First-principles data

Within WC, orthorhombic W5Ag(1 0 0) (Cmmm) (9.1 Å thick) (remark: doubtful: it includes the strain energy of another functional's geometry) is found to have a γ_surf of 2.94 J/m2.

Measurements on YTaO4 (P2/c) find an optical gap of 5.1 eV (at an unstated temperature, from absorption and luminescence, on a powder). M'-YTaO4 (P2/c) was studied in B1WC, where its computed largest spacing between adjacent energy levels near the Fermi level equals 5.560 eV and its computed energy gap between occupied and unoccupied states equals 5.560 eV.

Within r2SCAN+SOC, tetragonal MgZrSb(0 0 1) (I4/mmm) (22.1 Å thick) is found to have a D(E) averaged from about 0.2 eV below to about 0.2 eV above E_F of 0.493 states/eV per atom.

Within r2SCAN+D3(BJ), monoclinic Ag2SbF8(1 0 0) (C2/m) (10.0 Å thick) is found to have a D(E) averaged from about 0.2 eV below to about 0.2 eV above E_F of 0.301 states/eV per atom.